Simulation summary

We ran PBE on HfAl2CdO6 (P-3m1, no. 164) (ε_biax = +3% in the (0001) plane, all other strains zero) and found that its minimum optical phonon frequency ω_min at the Γ point (imaginary modes negative) is 70.29 1/cm and its ε∞ (isotropic average) is 4.325.
We ran PET-OMAD-S (machine-learned potential) on PtPdS2 (R3m, no. 160) (remark: doubtful: it includes the strain energy of another functional's geometry) and found that its ΔEf is -0.23 eV per atom.
When unstrained Fe2MnSi (L2_1, Fm-3m) is measured, the saturation moment per atom is 0.6 μB (5 K, bulk, prepared at 900 C). We ran PBE on Fe2MnSi (R-3m, no. 166) ((11-20)-plane biaxial strain: +0.75%) (remark: doubtful) and found that its net magnetization is 0.00 μ_B/atom.
When CdMn3Te4 (R3m) (+0.8% biaxial strain in the (0001) plane) is calculated with PBE, the atomic volume is 33.6 Å³/atom.
We ran rev-vdW-DF2 on Sr4Cs (R-3m, no. 166) and found that its elastic constant C33 is 21.49 GPa, its elastic constant C44 is 3.45 GPa, its Poisson's ratio from the Hill-averaged bulk and shear moduli is 0.257, its polycrystalline longitudinal elastic wave velocity vl is 2.396 km s⁻¹, its vt (polycrystal) is 1.371 km s⁻¹ and its Debye temperature from elastic constants is 115.7 K.
We ran HSE06 on BaPbPI (Pmm2) and found that its calculated lowest direct band-gap energy E_dir is 1.465 eV.
In experiments on PdRb2C2 (P-3m1), the optical gap is 2.77 eV (at the absorption edge's inflection point, at an unstated temperature, by diffuse reflectance, on a powder). When PdRb2C2 (P-3m1, no. 164) is calculated with GW (G₀W₀@LDA), the calculated energy band gap is 2.15 eV.
When Cs2LiYCl6 (P4/mmm) (P4/mmm order with 33% unlike pairs) is calculated with rev-vdW-DF2 (remark: doubtful: it includes the strain energy of another functional's geometry), the ΔE relative to the Fm-3m configuration is 81.76 meV/atom.
When NiTi (P21/m) is calculated with rev-vdW-DF2, the DOS within ~0.2 eV of EF is 0.670 states/eV per atom and the average Fermi velocity is 2.199 10⁵ m/s.
We ran revPBE on W2P (I41/amd, no. 141) (remark: doubtful: it includes the strain energy of another functional's geometry) and found that its ΔEf is 0.47 eV per atom.
We ran LDA on a sheet of Sc2SbAsSe3Te3 (remark: doubtful) and found that its CBM depth below vacuum is 4.15 eV.
When Fe2CoNi (P4/mmm) is calculated with PBEsol (remark: doubtful), the DOS within ~0.2 eV of EF is 1.085 states/eV per atom and the spin polarisation near the Fermi level is -38.75 %.
We ran LAK on TaFeO2Te2 (P2/m, no. 10) and found that its DOS within ~0.4 eV of EF is 0.451 states/eV per atom and its largest on-site spin moment is 3.201 μB.
Experiment gives unstrained KNbO3 (Amm2) an electronic permittivity of 4.5 (single crystal, at 1060 nm, square of refractive index at 1.06 um). We ran PBE on potassium niobate (Amm2, no. 38) (-1% uniaxial deformation along [100]) and found that its minimum optical phonon frequency ω_min at the Γ point (imaginary modes negative) is 149.6 1/cm and its ε∞ (isotropic average) is 5.019.
We ran PBE on alpha-Zr (P63/mmc) (+1% uniaxial strain along [11-20]) and found that its minimum optical phonon frequency ω_min at the Γ point (imaginary modes negative) is 75.91 1/cm.
When Zn2GeSiN4 (P21) (+4.5% shear strain between [001] and [010]) is calculated with PBEsol, the electron band mass is 0.26 m_e.